First-principles data

compound  symmetry  system  method  E_form [eV per atom]  lab value
TlPaO4  I4_1/a, tetragonal  -  r2SCAN  -2.5  -
CuCdGeSi2As5  P1, triclinic  -  HSE06  -0.1  -
Mg2RuRh  Pmmn  -  r2SCAN  -0.1  -
half-Heusler LiZnN  -  -  rev-vdW-DF2  -0.4  formation enthalpy = -137 kJ/mol, or -0.475 eV/atom (powder, high-temperature oxide melt drop solution calorimetry)
Li2MnF4  Cmmm, orthorhombic  -  r²SCAN+U  -3.0  -
Y3Rh2Ge3  Cmcm  -  PBEsol  -1.0  -
KLiTe  Pnma, orthorhombic  -  HSE06+D3  -1.2  -
CuInGe2P4  I-4, tetragonal  -  r2SCAN  -0.2  -
Ac2AsTe  P6_3/mmc, hexagonal  -  PBEsol  -1.5  -
Ba3SrNb2O9  P6_3/mmc, hexagonal  -  r²SCAN+rVV10  -3.2  -
BaAu2As4  I4/mmm, tetragonal  treated as non-magnetic  r2SCAN  -0.3  -
Rb4K3NaO4  P-43m, cubic  -  r2SCAN  -1.1  -
MnFe3Rh4  R-3m, rhombohedral  -  r2SCAN  -0.3  -
LaPtAu  Pnma, orthorhombic  -  PBEsol  -0.9  -
YGe2  Cmmm, orthorhombic  -  r2SCAN  -0.6  -
YSiBr  P-3m1, trigonal  -  rev-vdW-DF2  -1.2  -
Cu2Mg2Se3  R-3m, rhombohedral  -  HSE06+D3  -0.9  -
YBr3  R-3  -  HSE06+D3  -2.1  formation enthalpy = -845.6 kJ/mol (298 K, solution calorimetry in 4 N HX)
AuRhO2  P6_3/mmc, hexagonal  -  r2SCAN  -0.7  -
SnPO3  P2_1/c, monoclinic  -  r2SCAN  -1.9  -
SrZnSiTe4  I222, orthorhombic  -  r²SCAN+rVV10  -0.8  -
CaCd2TeO6  P2_1/c, monoclinic  -  r2SCAN  -1.7  -
HgIF  P-6m2, hexagonal  -  r²SCAN+rVV10  -0.8  -
PdPo2  P-3m1  -  PBE  -0.2  -
BaAg2GeAs  I4mm, tetragonal  -  r²SCAN+rVV10  -0.5  -
Lu2PS  R-3m, rhombohedral  -  r2SCAN  -2.0  -
Li2Sm2CuAs3  P6_3mc, hexagonal  -  r2SCAN  -1.2  -
SnAsBr  P-3m1, trigonal  -  optB88-vdW  -0.3  -
WAl5  R-3c  -  r2SCAN  -0.2  -
NaN3  P4/mbm  -  r2SCAN  -0.1  NaN3 (R-3m): formation enthalpy = 22 kJ/mol (298 K)
Na3Ca2SbO6  C2/m, monoclinic  -  r2SCAN  -2.3  -
BiB3S6  Cc, monoclinic  -  r²SCAN+rVV10  -0.4  -